Computed values

DFT (PBEsol) gives Ti4Al2CN (P-3m1) a density of electronic states g(E) within roughly 0.2 eV on either side of the Fermi level of 0.444 states/eV per atom. WC predicts that TiNi2Sn (Fm-3m) (on the lattice of ScNi2Sn) has a density of electronic states g(E) within roughly 0.2 eV on either side of the Fermi level of 0.705 states/eV per atom, an average Fermi velocity of 3.034 10⁵ m/s and a maximum local spin moment of 0.000 μ_B. Experiment gives unstrained Pd (Fm-3m) a plasma energy of 6.5 eV (crystalline, Drude fit), a plasma energy of 6.5 eV (crystalline, Drude range up to 0.16 eV, damping 0.16 eV, optical) and a plasma energy of 5.46 eV (Drude fit by eye to infrared optical constants). r2SCAN meta-GGA predicts that Pd (Fm-3m) (+2.25% biaxial strain in the (001) plane) has a density of electronic states g(E) within roughly 0.2 eV on either side of the Fermi level of 1.985 states/eV per atom, an average Fermi velocity of 3.008 10⁵ m/s, a Drude plasma energy ħω_p averaged over directions of 7.333 eV, a Drude ħω_p (ab-plane component) of 7.337 eV, a c-axis unscreened plasma energy of 7.326 eV and a product of resistivity and electron mean free path, averaged over directions of 4.418 10⁻¹⁶ Ω m². DFT (PBE) gives ZrHfC2 (P4/mmm) a density of electronic states g(E) within roughly 0.2 eV on either side of the Fermi level of 0.141 states/eV per atom, a Drude plasma energy ħω_p averaged over directions of 3.197 eV, a Drude ħω_p (ab-plane component) of 3.169 eV, a c-axis unscreened plasma energy of 3.253 eV, a product of resistivity and electron mean free path, averaged over directions of 30.48 10⁻¹⁶ Ω m² and a basal-plane ρλ of 31.79 10⁻¹⁶ Ω m².